DFT results

crystal; space group; system; experiment; theory; result
B₄C (boron carbide); Cm; at the r²SCAN equilibrium geometry; "B4C (R-3m): band gap = 2.09 eV (boron carbide, exact stoichiometry not stated; later revised value)"; r2SCAN0; calculated direct band gap 4.98 eV
hcp yttrium; -; -; bulk modulus = 41.2 GPa (CRC Handbook value); PBE0; B_0 44 GPa
BaZnP₂O₇ (barium zinc pyrophosphate); P1̄; -; volume = 13.01 Å³/atom (diffraction); revPBE+D3; V/N 13.1 A^3/atom
LaCuOS (lanthanum copper oxysulfide); P4/nmm; -; -; MS2; formation energy -2.10 eV/atom
YCu₂; Imma; -; volume = 18.07 Å³/atom (diffraction); LDA; V/N 16.5 A^3/atom
beta-tungsten oxide (W₁₀O₂₉); -; -; formation enthalpy = -2.15 eV/atom (monoclinic); BEEF-vdW; formation energy -2.14 eV/atom
tongbaite (chrome carbide); -; -; formation enthalpy = -85.4 kJ/mol, or -0.177 eV/atom (298 K); PBE; formation energy -0.12 eV/atom
monoclinic sodium antimony disulfide; -; at the r²SCAN equilibrium geometry; optical gap = 1.73 eV (at room temperature, by diffuse reflectance, on a powder); GLLB-SC; calculated band-gap energy 1.71 eV
IrS2; Pnma; on the r2SCAN structure; optical gap = 0.9 eV (300 K, direct); G0W0 from PBE; calculated band-gap energy 0.98 eV
LiNO3; R-3c; -; -; r2SCAN; cohesive energy (E_c) 3.98 eV/atom
Li(H₂SeO₃)(HSeO₃) (lithium trihydrogen selenite); Pc; at the r²SCAN equilibrium geometry; optical gap = 4.9 eV (single crystal, 298 K, approximate value, optical absorption edge); evGW0; calculated direct band gap 7.68 eV
hP12-tungsten diboride; P6₃/mmc; -; -; revPBE+D3; "C33 721 GPa; C44 253 GPa; C66 241 GPa"
barite-type lead(II) sulfate; -; -; formation enthalpy = -918.4 kJ/mol (BaSO4 type, 298 K); LAK; formation energy -1.67 eV/atom
Bi₂Ge₃O₉; P6₃/m; -; volume = 14.86 Å³/atom (diffraction); revTPSS; V/N 15.2 A^3/atom
orthorhombic lanthanum orthoferrite; Pnma; -; volume = 12.14 Å³/atom (275 K, diffraction); B3LYP; V/N 12.5 A^3/atom
corundum-type Mg₄Ta₂O₉; -; at the r²SCAN equilibrium geometry; -; QSGW with the vertex; calculated direct band gap 7.86 eV